DFT results

Formula  Space group  Case  Method  Remark  Result  experiment
ordered Ga0.75Al0.25N  P-43m  +1% uniaxial strain along [111]  GFN1-xTB (tight binding)  -  volume 12.8 A^3/atom  -
Ag3AuS2  Ibam  -  PBEsol  -  volume 20.7 A^3/atom  Ag3AuS2 (P4132): volume = 19.13 Å³/atom (diffraction)
AuMn  Pm-3m  -  PET-OMat-S (machine-learned potential)  not the ground state  volume 16.6 A^3/atom  -
L21 MnNi2In  -  -  PBE  -  compression modulus 134 GPa  -
L12 Pt3Mn  Pm-3m  -  PBE  -  near-Fermi-level density of states (DOS, window half-width ≈ 0.2 eV) 0.811 states/eV per atom; spin polarisation in the vicinity of the Fermi level 21.62 %; maximum atom-resolved spin moment 3.807 Bohr magnetons  ordered moment = 3.6 μB (Cu3Au type, for Mn, 77 K, atomically ordered)
ZrSnS4  -  sheet, +1.6% uniaxial strain in its plane, at right angles to a shortest lattice vector  r2SCAN  -  energy relative to the unstrained structure 1.810 meV per atom; uniaxial stress (tension positive) 0.959 N/m  -
LiInO2  I41/amd  +2.4% biaxial strain in the (001) plane, other dimensions held  PET-OMat-S (machine-learned potential)  -  energy relative to the unstrained structure 11.14 meV per atom; mean in-plane stress σ∥ (positive = tensile) 6.113 GPa  -
Hf2TiGeO8  P2  +1.5% uniaxial strain along [001], other dimensions held  r2SCAN  doubtful  harmonic average of the effective mass of holes over crystal directions 2.903 mₑ  -
NiPdGeSi  Pmn21  -  PBEsol  -  calculated energy gap 0.00 eV  -
OsRuAl4  C2/m  +3.6% shear strain between [010] and [100]  PBEsol  -  avg. NN distance rNN 2.554 angstrom; shortest center-to-vertex distance in the Os coordination polyhedron 2.563 angstrom; maximum distance from Os to its first-shell neighbors 3.142 angstrom  -
ordered NbAs0.5P0.5  Cm  +2% uniaxial strain along [100], other dimensions held  PBE  -  energy relative to the unstrained structure 4.876 meV per atom; tension-positive uniaxial stress 4.807 GPa  -
ecandrewsite (ZnTiO3)  -  -  WC  -  calculated energy gap 3.05 eV  band gap = 3.1 eV